formula  space group  system  experiment  method  remark  result
Cu$_3$FeTi$_4$  P4/mmm  -  -  r²SCAN  doubtful  mass per unit volume 6.430 g/cm³; average distance from each atom to its closest neighbor 2.623 Å; lattice constant a 3.040 Å; unit-cell edge length c 12.24 Å; mean distance between the copper site and the 12 closest atoms 2.781 Å
GaTaZrC  P$\bar{3}$m1  -  -  r²SCAN  -  mass per unit volume 9.463 g/cm³; average distance from each atom to its closest neighbor 2.388 Å; lattice constant a 3.222 Å; unit-cell edge length c 13.81 Å; mean distance between the zirconium site and the 3 closest atoms 2.268 Å
TiYF$_6$  Fm$\bar{3}$m  (110) in-plane biaxial strain of -1%  -  r²SCAN  -  mass per unit volume 2.957 g/cm³
NbTiBa$_2$O$_6$  P4/mmm  -  -  r²SCAN  -  mass per unit volume 6.381 g/cm³; average distance from each atom to its closest neighbor 2.182 Å; lattice constant a 4.054 Å; unit-cell edge length c 8.097 Å; mean distance between the niobium site and the 6 closest atoms 2.026 Å
Pd3IrTe6  Cm  -  -  PBEsol  -  mass per unit volume 9.193 g/cm³; average distance from each atom to its closest neighbor 2.645 Å; lattice constant a 6.938 Å; lattice parameter b 4.006 Å; unit-cell edge length c 16.77 Å; ∠(a, c) of the conventional cell 98.17 deg
In$_3$Al$_3$As$_4$Bi$_2$  Cm  -  -  r²SCAN  -  mass per unit volume 5.551 g/cm³; average distance from each atom to its closest neighbor 2.571 Å; lattice constant a 16.02 Å; lattice parameter b 4.292 Å; unit-cell edge length c 10.34 Å; ∠(a, c) of the conventional cell 105.8 deg
Bi$_2$Ca$_2$SrBaO  I4mm  -  -  HSE06  -  mass per unit volume 5.784 g/cm³; average distance from each atom to its closest neighbor 2.841 Å; lattice constant a 4.894 Å; unit-cell edge length c 17.72 Å; mean distance between the bismuth site and the 9 closest atoms 3.463 Å
Ga$_2$ZnBaGe  C2  -  -  r²SCAN  -  mass per unit volume 6.205 g/cm³; average distance from each atom to its closest neighbor 2.789 Å; lattice constant a 6.458 Å; lattice parameter b 19.40 Å; unit-cell edge length c 6.209 Å; ∠(a, c) of the conventional cell 121.1 deg
SnSiO4  Pmma  -  -  HSE06  -  mass per unit volume 2.659 g/cm³; average distance from each atom to its closest neighbor 1.701 Å
MoSr$_3$Se$_6$  P2$_1$/c  -  -  r²SCAN  -  mass per unit volume 4.863 g/cm³; average distance from each atom to its closest neighbor 2.692 Å; lattice constant a 7.035 Å; lattice parameter b 7.732 Å; unit-cell edge length c 12.27 Å; ∠(a, c) of the conventional cell 121.6 deg
HoTeH  P$\bar{6}$m2  -  a = 3.981 Å  PBEsol  not the ground state  mass per unit volume 8.773 g/cm³; average distance from each atom to its closest neighbor 2.533 Å; lattice constant a 3.913 Å; unit-cell edge length c 4.189 Å; mean distance between the tellurium site and the 12 closest atoms 3.081 Å
Nb$_2$PtSe$_6$  C2/m  -  -  r2SCAN+D3(BJ)  -  mass per unit volume 7.169 g/cm³; average distance from each atom to its closest neighbor 2.539 Å; lattice constant a 13.40 Å; lattice parameter b 3.552 Å; unit-cell edge length c 8.622 Å; ∠(a, c) of the conventional cell 105.3 deg
FeGaIn  Pmmm  spins alternating (100) planes  -  PBEsol  -  mass per unit volume 7.982 g/cm³; average distance from each atom to its closest neighbor 2.507 Å
Al$_2$Mo$_2$La$_2$C  C2/m  -  -  r²SCAN  -  mass per unit volume 6.116 g/cm³; average distance from each atom to its closest neighbor 2.434 Å; lattice constant a 11.61 Å; lattice parameter b 3.808 Å; unit-cell edge length c 7.949 Å; ∠(a, c) of the conventional cell 124.1 deg
Ga$_2$Al$_2$NAs$_3$  P3m1  -  -  r²SCAN  -  mass per unit volume 4.532 g/cm³; average distance from each atom to its closest neighbor 2.247 Å; lattice constant a 3.828 Å; unit-cell edge length c 12.48 Å; mean distance between the Al site and its first-shell neighbors 2.296 Å
RuFeLaBaO$_6$  P$\bar{4}$2c  -  -  r²SCAN  -  mass per unit volume 6.976 g/cm³; average distance from each atom to its closest neighbor 2.115 Å; lattice constant a 5.627 Å; unit-cell edge length c 7.957 Å
In$_3$BP$_3$As  P3m1  -  -  r²SCAN  -  mass per unit volume 4.744 g/cm³; average distance from each atom to its closest neighbor 2.361 Å; lattice constant a 3.979 Å; unit-cell edge length c 13.35 Å; mean distance between the boron site and the 4 closest atoms 2.277 Å
MoFeGaC  P-3m1  -  -  r²SCAN  -  mass per unit volume 8.159 g/cm³; average distance from each atom to its closest neighbor 2.173 Å; lattice constant a 2.948 Å; unit-cell edge length c 12.63 Å; mean distance between the iron site and the 3 closest atoms 1.948 Å
AlGa$_6$N$_3$Sb$_4$  Imm2  -  -  r²SCAN  -  mass per unit volume 5.730 g/cm³; average distance from each atom to its closest neighbor 2.297 Å; lattice constant a 3.725 Å; lattice parameter b 3.945 Å; unit-cell edge length c 38.43 Å; mean distance between the antimony site and the 4 closest atoms 2.596 Å
RuIr$_5$Ta$_2$C$_4$  I4/mmm  -  -  r²SCAN  -  mass per unit volume 17.35 g/cm³; average distance from each atom to its closest neighbor 2.383 Å; lattice constant a 3.842 Å; unit-cell edge length c 19.09 Å; mean distance between the carbon site and the 13 closest atoms 2.490 Å
Rh$_{12}$Mn$_2$MoCr  I4/mmm  -  -  r²SCAN  -  mass per unit volume 11.21 g/cm³; average distance from each atom to its closest neighbor 2.676 Å; lattice constant a 7.624 Å; unit-cell edge length c 7.607 Å; mean distance between the molybdenum site and the 12 closest atoms 2.685 Å
C14H18Cu2Cl4N2  C2/m  -  -  HSE06+D3  -  mass per unit volume 1.795 g/cm³; average distance from each atom to its closest neighbor 1.280 Å; lattice constant a 17.33 Å; lattice parameter b 6.797 Å; unit-cell edge length c 8.150 Å; ∠(a, c) of the conventional cell 111.3 deg
Pb7HgSe7Te  P3m1  -  -  r²SCAN  -  mass per unit volume 6.683 g/cm³; average distance from each atom to its closest neighbor 2.954 Å; lattice constant a 5.198 Å; unit-cell edge length c 24.75 Å; mean distance between the lead site and the 4 closest atoms 3.006 Å
K2ScAlF4Cl4  I4/mmm  -  -  HSE06  -  mass per unit volume 2.487 g/cm³; average distance from each atom to its closest neighbor 2.261 Å; lattice constant a 5.455 Å; unit-cell edge length c 16.51 Å; mean distance between the potassium site and the 8 closest atoms 3.226 Å
La3Ag3Bi4  I-43d  -  -  PBEsol  -  mass per unit volume 9.687 g/cm³; average distance from each atom to its closest neighbor 2.961 Å; lattice constant a 10.26 Å; mean distance between the silver site and the 8 closest atoms 3.013 Å
ZnNi$_2$Hf  P4/mmm  -  -  r²SCAN  -  mass per unit volume 10.86 g/cm³; average distance from each atom to its closest neighbor 2.596 Å; lattice constant a 3.119 Å; unit-cell edge length c 5.677 Å; mean distance between the hafnium site and the 14 closest atoms 2.829 Å
In$_2$C$_3$N$_6$  C2/m  -  -  HSE06  -  mass per unit volume 4.522 g/cm³; average distance from each atom to its closest neighbor 1.385 Å; lattice constant a 13.49 Å; lattice parameter b 3.659 Å; unit-cell edge length c 5.205 Å; ∠(a, c) of the conventional cell 88.98 deg
InFe$_2$  P$\bar{3}$m1  -  -  r²SCAN  -  mass per unit volume 8.532 g/cm³; average distance from each atom to its closest neighbor 2.600 Å; lattice constant a 4.301 Å; unit-cell edge length c 2.751 Å; mean distance between the indium site and the 14 closest atoms 2.835 Å
Ag$_{15}$P$_4$S$_{16}$Cl$_3$  I$\bar{4}$3d  (110) in-plane biaxial strain of -1.5%  -  HSE06  -  mass per unit volume 4.686 g/cm³; average distance from each atom to its closest neighbor 2.290 Å; distance from chlorine to the closest atom in its first coordination shell 2.628 Å; largest Cl–ligand distance in the first coordination shell 2.659 Å; out-of-plane strain normal to (110) 1.828 %
BiSe$_2$  R$\bar{3}$m  -  -  r2SCAN+D3(BJ)  -  mass per unit volume 7.410 g/cm³; average distance from each atom to its closest neighbor 2.891 Å; lattice constant a 4.036 Å; unit-cell edge length c 34.97 Å; mean distance between the bismuth site and the 6 closest atoms 2.891 Å
C$_8$O$_4$Te$_2$  Pnnm  -  -  r2SCAN+D3(BJ)  -  mass per unit volume 3.050 g/cm³; average distance from each atom to its closest neighbor 1.381 Å; lattice parameter b 8.759 Å; unit-cell edge length c 12.16 Å; mean distance between the tellurium site and the 2 closest atoms 2.071 Å
CuS$_2$C$_2$O$_6$H$_6$  P$\bar{1}$  -  -  r2SCAN+D3(BJ)  -  mass per unit volume 2.241 g/cm³; average distance from each atom to its closest neighbor 1.311 Å; lattice constant a 4.717 Å; lattice parameter b 4.868 Å; unit-cell edge length c 9.572 Å; mean distance between the H site and its first-shell neighbors 1.089 Å